Computed values

Within HSE06@PBE, LiC (010) in No. 71 (t<sub>film</sub> = 21.7 Å) is found to have a theoretical lowest direct bandgap of 4.078 eV. InI in No. 63 was studied in r2SCAN+rVV10+SOC, where its theoretical lowest direct bandgap equals 1.331 eV. The (010) surface of GaNbO4 in Cmmm (10.0 Å film) was studied in PBE, where its theoretical lowest direct bandgap equals 1.657 eV. A 2D sheet of ordered W<sub>0.5</sub>Mo<sub>0.5</sub>O<sub>3</sub> in No. 6 (1-layer slab) was studied in PBE0@PBE, where its theoretical lowest direct bandgap equals 4.448 eV. ordered Hg<sub>0.5</sub>Zn<sub>0.5</sub>S (11-20) in No. 160 (t<sub>film</sub> = 8.1 Å) was studied in HSE06@PBE, where its theoretical lowest direct bandgap equals 2.257 eV. PbSO3 in P21/m was studied in HSE06@PBE, where its theoretical lowest direct bandgap equals 4.421 eV. GeSiN<sub>2</sub>O (010) in No. 8 (t<sub>film</sub> = 7.5 Å) was studied in r2SCAN+rVV10, where its theoretical lowest direct bandgap equals 2.215 eV. MgCd<sub>2</sub>SeTe<sub>2</sub> in No. 156 was studied in GLLB-SC, where its theoretical lowest direct bandgap equals 1.794 eV. SnS<sub>2</sub> (110) in No. 122 (t<sub>film</sub> = 7.8 Å) was studied in HSE06@PBE, where its theoretical lowest direct bandgap equals 2.740 eV. Experimentally, bulk SnS2 (CdI2 type (C6), P-3m1) has a smallest direct gap of 2.88 eV (direct transition, optical absorption). ordered GaP<sub>0.8</sub>Sb<sub>0.2</sub> in No. 44 was studied in HSE06@PBE, where its theoretical lowest direct bandgap equals 1.255 eV. Within r2SCAN+D3(BJ), a 2D sheet of CdCl<sub>2</sub> in No. 166 (thickness of 5 layers) is found to have a theoretical lowest direct bandgap of 4.328 eV. In the lab, bulk CdCl2 (R-3m) shows a band gap of 6.4 eV (single crystal, near-normal-incidence reflectance). ordered AlP<sub>0.75</sub>As<sub>0.25</sub> (11-20) in No. 160 (t<sub>film</sub> = 9.8 Å) was studied in HSE06, where its theoretical lowest direct bandgap equals 1.833 eV.